Computed values

An Au atom occupying an Al lattice site (site 1 of 2) in D022 titanium trialuminide (1 out of 27) was studied in r²SCAN, where its electronic density of states near the Fermi level (within about 0.4 eV) equals 0.491 states/eV per atom.

the Au₆Ag₅Ge (001) surface in Immm, orthorhombic (t_film = 12.2 Å) was studied in r2SCAN+SOC (remark: doubtful: the k-mesh, or the interpolation on it, may be too coarse), where its work function φ equals 4.65 eV.

the Ca₃Mg₄ (0001) surface in P6₃/m, hexagonal (t_film = 10.9 Å) was studied in HSE (remark: doubtful), where its electronic density of states near the Fermi level (within about 0.2 eV) equals 0.709 states/eV per atom.

The neutral Rh self-interstitial in YRhAu₂ in I4/mmm, tetragonal (36-atom supercell) was studied in GGA-PBEsol, where its electronic density of states near the Fermi level (within about 0.4 eV) equals 0.435 states/eV per atom.

Within r2SCAN+SOC, Na substituting for Ta in TaGe2 in P6222 (11.1% Na) is found to have an electronic density of states near the Fermi level (within about 0.4 eV) of 0.297 states/eV per atom.

Within r²SCAN, CeCoGeH in P4/nmm, tetragonal is found to have a length of lattice vector a of 3.970 angstrom, a lattice parameter c of 7.441 angstrom, a mass density of 7.723 g/cm³, a mean NN distance of 2.366 angstrom and a closest atom–atom distance of 2.350 angstrom. When it is measured, a = 4.04, c = 7.735 Å.

Within revTPSS, KAuCl2 in P63/mmc is found to have a theoretical largest energy gap near the Fermi level of 3.838 eV and a theoretical HOMO-LUMO energy gap ΔEHL of 3.838 eV.

A neutral O interstitial in Nb2Pd9Zn in P4/mmm (24-atom cell) was studied in HISS (remark: doubtful: the average over energy may be far from the value at the Fermi level itself, and can even change the other way), where its electronic density of states near the Fermi level (within about 0.4 eV) equals 0.191 states/eV per atom.

the Y₂NiAl₄Si₂ (101) surface in I4/mmm, tetragonal (t_film = 8.0 Å) was studied in LDA, where its work function φ equals 4.09 eV.

Within SCAN, an Al atom occupying a Hg lattice site in RbHgSbSe₃ in P2₁/c, monoclinic (1 out of 4) (remark: doubtful: it includes the strain energy of another functional's geometry) is found to have a substitutional energy of -1.35 eV.

A Cd atom occupying an In lattice site (4-fold site) in Au₂CuIn₂Sn in P4̄m2, tetragonal (1 out of 8) was studied in GGA-PBEsol, where its electronic density of states near the Fermi level (within about 0.4 eV) equals 0.369 states/eV per atom.

Cd substituting for Zn in ZnInGa3 in P1 (1 in 5) was studied in r²SCAN, where its electronic density of states near the Fermi level (within about 0.4 eV) equals 0.333 states/eV per atom.